DFT results

## LiAg2Ge (space group Fm-3m, #225)
r2SCAN results
mean atomic volume: 16 Å³/atom
observed: volume 15.82 Å³/atom (diffraction)

## cubic Li3Bi
HSE06 results
computed band-gap energy: 0.8 eV
observed: band gap 0.7 eV (thermal gap)

## C18H9F4NO2 (space group P-1, #2)
r²SCAN+rVV10 shifted to the HSE06 gap results
RI (long-wavelength limit): 1.85
optical dielectric constant: 3.42
index of refraction n for 589 nm light: 1.94
zero-frequency electronic birefringence Δn(0): 0.487
Δn at 589 nm: 0.589
optical absorption edge at 1 μm⁻¹ (direct transitions only): 2.68 eV

## Ni2Pd9Cu (space group P4/mmm, #123)
r2SCAN results
log-log slope of magnetic moment versus volume: 1.21
B: 176 GPa